Computed values

Q: What does SevenNet-0+D3(BJ) (machine-learned potential) give for cubic ZrOS?
A: The volume is 15.6 Å³ per atom.
In the lab, it shows a volume of 15.40 Å³/atom (diffraction).

Task: estimate the MACE-MPA-0+D3(BJ) (machine-learned potential) result for Ga$_{2}$Al$_{2}$SiO$_{8}$ (space group C2/m, no. 12).
Answer: volume 10.3 Å³ per atom

Q: What does PET-OMAD-S (machine-learned potential) give for B3C6PN2 (space group P1)?
A: The volume is 6.6 Å³ per atom.

Q: What does MACE-MPA-0 (machine-learned potential) give for ordered PbS$_{0.5}$Se$_{0.5}$ (space group P4/mmm, no. 123)?
A: The volume is 28.8 Å³ per atom.